Simulation summary

trigonal Cd2AsBr [P3m1, trigonal]; r2SCAN; theoretical widest gap near the Fermi level 0.293 eV; theoretical gap between filled and empty levels 0.000 eV
La<sub>2</sub>CrAlO<sub>6</sub> [R-3, #148], neutral La-on-Al antisite (La<sub>Al</sub>), 40 atoms per supercell; WC; theoretical widest gap near the Fermi level 1.399 eV; theoretical gap between filled and empty levels 1.399 eV
Ca<sub>2</sub>ZnN<sub>2</sub> [I4/mmm, #139], neutral N vacancy (V<sub>N</sub>), 25 atoms per supercell; SCAN; theoretical widest gap near the Fermi level 0.831 eV; theoretical gap between filled and empty levels 0.000 eV [lab value: undoped Ca2ZnN2 (crystalline Ca2ZnN2, I4/mmm): band gap 1.6 eV (powder)]
spinel MgGa<sub>2</sub>O<sub>4</sub> [Fd-3m, #227], neutral Ga vacancy (V<sub>Ga</sub>), 28 atoms per supercell; PBE+D3; theoretical widest gap near the Fermi level 2.542 eV; theoretical gap between filled and empty levels 0.000 eV
InGaAl2O6 [Cm], Cd substituting for In, 25% Cd; r2SCAN+D4; theoretical widest gap near the Fermi level 2.921 eV; theoretical gap between filled and empty levels 0.000 eV
PbSi<sub>4</sub>Ge<sub>5</sub> [I-4, #82]; B3LYP; theoretical widest gap near the Fermi level 1.482 eV; theoretical gap between filled and empty levels 1.482 eV
La<sub>2</sub>Si<sub>3</sub>O<sub>9</sub> [P6<sub>3</sub>/m, #176], neutral La vacancy (V<sub>La</sub>), 28 atoms per supercell; PBE; theoretical widest gap near the Fermi level 4.367 eV; theoretical gap between filled and empty levels 0.000 eV
Bi<sub>2</sub>O<sub>2</sub>S [I4/mmm, #139]; PBE; theoretical widest gap near the Fermi level 0.737 eV; theoretical gap between filled and empty levels 0.737 eV
Ga<sub>2</sub>AlAsSb<sub>2</sub> [Imm2, #44]; SCAN; theoretical widest gap near the Fermi level 0.341 eV; theoretical gap between filled and empty levels 0.341 eV
Ta<sub>2</sub>O<sub>5</sub> [Pmmn, #59], Hf replacing Ta (Hf<sub>Ta</sub>), x_Hf = 25%; HSE06; theoretical widest gap near the Fermi level 2.197 eV; theoretical gap between filled and empty levels 0.000 eV; largest spin moment on one atom 0.291 μB [lab value: Ta2O5 (phase not stated): band gap 4.0 eV (n-type)]
MgZnSiGeO<sub>6</sub> [R3, #146], neutral Ge vacancy (V<sub>Ge</sub>), 40 atoms per supercell; PBE; theoretical widest gap near the Fermi level 2.828 eV; theoretical gap between filled and empty levels 0.000 eV
ZrSeF2 [P4/mmm]; PBE; theoretical widest gap near the Fermi level 0.584 eV; theoretical gap between filled and empty levels 0.584 eV
Cs<sub>2</sub>Ge<sub>2</sub>Cl<sub>3</sub>Br<sub>3</sub> [Cm, #8]; SCAN; theoretical widest gap near the Fermi level 0.899 eV; theoretical gap between filled and empty levels 0.899 eV
Sb<sub>2</sub>S<sub>3</sub>, atomically thin sheet; HSE06; theoretical widest gap near the Fermi level 2.122 eV; theoretical gap between filled and empty levels 2.122 eV
InGaAlAs3 [P3m1]; r2SCAN; theoretical widest gap near the Fermi level 0.349 eV; theoretical gap between filled and empty levels 0.349 eV
SnSi<sub>3</sub>C<sub>4</sub> [P3m1, #156], Ge replacing Si (Ge<sub>Si</sub>) (site 2 of 3), 1 of 12 replaced; HSE06@PBE; theoretical widest gap near the Fermi level 1.997 eV; theoretical gap between filled and empty levels 1.997 eV